Simulation summary

Co3Ni3Pt2 in Pmmm, orthorhombic by HSE06 (remark: doubtful: it includes the strain energy of another functional's geometry) → formation energy per atom -0.27 eV atom⁻¹
Ca3CuN2O in P4/mmm, +3% uniaxial strain along [001] by SevenNet-l3i5 (machine-learned potential) → volume 15.6 A^3/atom
In3Ga2As5 in C2, monoclinic by SevenNet-l3i5 (machine-learned potential) (remark: without LO-TO splitting) → maximum zone-center phonon frequency (no LO-TO splitting) 218 cm^-1 [expt.: In0.6Ga0.4As (alloy, F-43m): highest zone-centre phonon = 255 cm⁻¹ (far-infrared reflectivity)]
Ba3La3InO9 in R3, rhombohedral by SCAN+rVV10 (remark: doubtful: it includes the strain energy of another functional's geometry) → formation energy per atom -3.12 eV atom⁻¹
LaYAl2O6 in Imm2, orthorhombic, at 9 GPa by r2SCAN → electron band mass 0.72 m0
CaZn2O3 in I-4m2, tetragonal by r2SCAN (remark: doubtful) → unit cell dimension c 13.74 Å
Pb4S2SeTe in I-42m, tetragonal by r2SCAN → volumetric mass density 5.762 g/cm3, avg. NN distance r_NN 2.909 Å, lattice constant a 6.885 Å, unit cell dimension c 13.37 Å, average of the 4 shortest interatomic distances from the Pb site 2.958 Å
PdNi5 in P-62m, hexagonal by PBEsol+SOC → calculated electronic band gap 0.00 eV
MgCdSi2As4 in I-4, tetragonal by r2SCAN → minimum optical phonon frequency ω_min at the Γ point (imaginary modes negative) 65.36 cm^-1
Mo2IrCo5 in Amm2, orthorhombic, +2.25% shear strain between [010] and [100] by PBEsol → calculated electronic band gap 0.00 eV
In4SnSe8 in R3m, rhombohedral, +3% uniaxial strain along [1-100] by PBEsol → calculated electronic band gap 0.00 eV
MnFeGe2 in P4/mmm, tetragonal, -2.25% biaxial strain in the (100) plane by LDA → DOS within ~0.2 eV of E_F 0.837 states/eV per atom, avg. Fermi velocity v_F 2.873 10⁵ m/s, spin polarisation of the electronic states near the Fermi level -17.64 %, largest local magnetic moment (spin contribution) 0.467 μB
Ti4NbGa3 in I4/mmm by SG4 → formation energy per atom -0.46 eV atom⁻¹
CSi5 in R32, rhombohedral, -1% biaxial strain in the (0001) plane by PBEsol0 → calculated lowest direct bandgap 2.163 eV
Al5P2Bi3 in Imm2, orthorhombic by PBEsol → calculated electronic band gap 0.00 eV
MoCo4Pt in F-43m, cubic, +2% biaxial strain in the (001) plane by LDA (remark: doubtful) → volume 11.5 A^3/atom
NiGe in P2_13, cubic by LDA → DOS within ~0.2 eV of E_F 0.410 states/eV per atom
C5H12Cl2N4OZn in P-1, triclinic, at 1.5 GPa by PET-OMat-S+D3(BJ) (machine-learned potential) → volume 9.4 A^3/atom [expt.: C5H12Cl2N4OZn (P-1) at ambient pressure: volume = 11.14 Å³/atom (100 K, diffraction)]
Ti2FeRuCo2Al2 in P-4m2, tetragonal by PBEsol → volume 12.3 A^3/atom
C2H4N2S2 in P2_1/c, monoclinic, at 2 GPa by r2SCAN+D3(BJ) → volume 10.9 A^3/atom
C10H6Se2 in P-1, triclinic, at 0.5 GPa by rVV10 → hole eff. mass (directional harmonic avg.) 1.719 m0
Li3UO4 in Cmmm by r2SCAN → largest local magnetic moment (spin contribution) 1.090 μB
CsVCl6 in F-43m, cubic by PBEsol → incompressibility 6 GPa
quartz (SiO2) in P3_221, trigonal by SCAN+rVV10 → formation energy per atom -3.11 eV atom⁻¹ [expt.: formation enthalpy = -910.6 kJ/mol (low-quartz, 298 K)]